Within HSE03, CoPdSi4 (R-3m, no. 166) is found to have a theoretical E_gap of 0.0 eV.
Within rSCAN, LaAuAl (P-6m2) is found to have a theoretical E_gap of 0.0 eV.
In6WO12 (R-3) (+2.4% uniaxial strain along [0001]) was studied in HSE06@PBE, where its theoretical E_gap equals 3.5 eV.
Within HSE06+D3, C10H12N2O8S2 (P-1, no. 2) ((001) plane strained biaxially by +2%, remaining dimensions unchanged) is found to have a theoretical E_gap of 5.1 eV.
Within PBEsol+DMFT, V2TiZr2N5 (R3m, no. 160) (under uniaxial strain of -0.75% in the [0001] direction) is found to have a theoretical E_gap of 0.0 eV.
In experiments on Xe (Fm-3m) at ambient pressure, the band gap is 9.29 eV. Xe (P6_3/mmc, no. 194) (P = 4.5 GPa) was studied in rVV10, where its theoretical E_gap equals 6.2 eV.
Within PBEsol, Ba2AgPd3Al4 (P-4m2, no. 115) is found to have a theoretical E_gap of 0.0 eV.
SrAsH (R3m, no. 160) ((0001) biaxial strain, ε = -1.5%) was studied in HSE06, where its theoretical E_gap equals 1.3 eV.
ZrTi2SnTe8 (P2) was studied in r2SCAN+D3(BJ), where its theoretical E_gap equals 0.0 eV.
Cs3H2F (Immm, no. 71) was studied in mTASK, where its theoretical E_gap equals 6.6 eV.
Measurements on unstrained FeSi2 (β, Cmce) find a band gap of 0.86 eV (quasidirect). Within AM05, FeSi2 (Cmce, no. 64) ((100) biaxial strain, ε = -1.5%) is found to have a theoretical E_gap of 0.7 eV.
Within r2SCAN+D3(BJ), C6N6O3 (P2_1, no. 4) ((001) plane strained biaxially by +2.25%, remaining dimensions unchanged) is found to have a theoretical E_gap of 3.0 eV.
Ge3Si3C4 (Imm2, no. 44) (sheared by +1.5% between the [010] and [100] axes) was studied in r²SCAN, where its theoretical E_gap equals 0.0 eV.
Sc2TiN3 (Cmmm, no. 65) was studied in PBEsol+DMFT, where its theoretical E_gap equals 0.0 eV.
NaCaIrH6 (P4/nmm, no. 129) was studied in HSE06, where its theoretical E_gap equals 4.8 eV.
Within vdW-DF-cx, Ag5SnSb (P4/mmm, no. 123) (cell parameters taken from Pt5SnSb) is found to have a theoretical E_gap of 0.0 eV.
Experimentally, ZnSiAs2 (I-42d) has a band gap of 1.74 eV (chalcopyrite, 300 K). chalcopyrite ZnSiAs2 was studied in r²SCAN, where its theoretical E_gap equals 1.4 eV.
PtBr2I2 (Cmmm, no. 65) was studied in HSE06+D3(BJ), where its theoretical E_gap equals 1.0 eV.
Within HISS+SOC, InBiSe2 (Pm, no. 6) is found to have a theoretical E_gap of 0.0 eV.
RhNiCu2Al4 (Imma, no. 74) was studied in HSE06, where its theoretical E_gap equals 0.0 eV.
NbV2S2Se4 (P3m1, no. 156) (AFM, alternating (11-20) planes) was studied in HLE17, where its theoretical E_gap equals 0.0 eV.
Within PBEsol, FeCuAl (P4/nmm) (spins up-down-up-down) is found to have a theoretical E_gap of 0.0 eV.
TlNiAlF6 (P312) was studied in WC, where its theoretical E_gap equals 1.7 eV.
Cd5Zn2Se2Te5 (R3m, no. 160) (under uniaxial strain of +1.6% in the [0001] direction) was studied in HSE06, where its theoretical E_gap equals 1.0 eV.
CaCdZnSi2 (I-4m2) was studied in HISS, where its theoretical E_gap equals 0.0 eV.
Within vdW-DF3-opt2, AgAu7CuSn2 (Cm, no. 8) (under uniaxial strain of -2.25% in the [100] direction) is found to have a theoretical E_gap of 0.0 eV.
Within LDA+SOC, BaPdZn3 (Pm-3m, no. 221) is found to have a theoretical E_gap of 0.0 eV.
Sr4PbSeI2 (P2/m, no. 10) (cell parameters taken from Ba4PbSeI2) was studied in HSE06, where its theoretical E_gap equals 0.3 eV.
C12H24N2S2 (P-1, no. 2) was studied in evGW@r2SCAN, where its theoretical E_gap equals 5.3 eV.
YbH4As2 (I41/amd) was studied in DD-r2SCANH (remark: 4f levels left out), where its theoretical E_gap equals 3.4 eV.
YInN2 (C2/m) was studied in LDA, where its theoretical E_gap equals 1.2 eV.
Within r²SCAN, GdCoPbSi2 (Aem2, no. 39) (P = 10 GPa) is found to have a theoretical E_gap of 0.0 eV.